Calculated properties

Formula & Symmetry & Functional & Result & experiment \\
\hline
CrB-type YSi & - & MS2 & V/N 21.5 Å3/atom & - \\
V2Ta Laves phase & Fd-3m & RPBE & lattice constant a 7.180 Å & a = 7.16 Å (diffraction) \\
sylvite (KCl) & - & r²SCAN & ΔEf -2.24 eV atom⁻¹ & formation enthalpy = -436.75 kJ/mol (298.15 K) \\
CuP2 & P21/c & r2SCAN-L & ΔEf -0.14 eV atom⁻¹ & formation enthalpy = -121 kJ/mol (298.15 K) \\